zinc-blende aluminum monophosphide (space group F4̄3m, cubic), (001) plane strained biaxially by +2% / r²SCAN / mean atomic volume: 20.9 Å3/atom
Al₄PAs₃ (space group Pmm2, orthorhombic) / GFN1-xTB (tight binding) / mean atomic volume: 21.5 Å3/atom
CoAg (space group Pm-3m) / GGA-PBE / mean atomic volume: 14.4 Å3/atom
beta-tin elemental silicon (space group I4₁/amd, tetragonal) / LDA / mean atomic volume: 14.8 Å3/atom; vs experiment: Si (Fd-3m): volume 20.02 Å³/atom (300 K, diffraction)
Ga₇AlN₈ (space group Cm, monoclinic) / GFN1-xTB (tight binding) / mean atomic volume: 12.9 Å3/atom
MgCdZn₂O₄ (space group P1, triclinic), P1 ordering, 60% unlike pairs / SevenNet-l3i5 (machine-learned potential) / mean atomic volume: 13.4 Å3/atom
W₃VS₈ (space group Imm2, orthorhombic), +1% axial strain in the [100] direction / GFN1-xTB (tight binding) / mean atomic volume: 16.6 Å3/atom
CsCl-type caesium iodide / r²SCAN / mean atomic volume: 49.1 Å3/atom; vs experiment: volume 47.62 Å³/atom (diffraction)
PbSi₄Ge₅ (space group Cm, monoclinic) / GGA-PBE / mean atomic volume: 24.0 Å3/atom
SnSi₄C₅ (space group Imm2, orthorhombic) / PET-MAD-S 1.6 (machine-learned potential) / mean atomic volume: 11.4 Å3/atom
Ca2SSe (space group P-6m2) / SevenNet-0 (machine-learned potential) / mean atomic volume: 30.8 Å3/atom
NbNiAl₂ (space group I4̄m2, tetragonal), (001) plane strained biaxially by +3% / GGA-PBE / mean atomic volume: 15.2 Å3/atom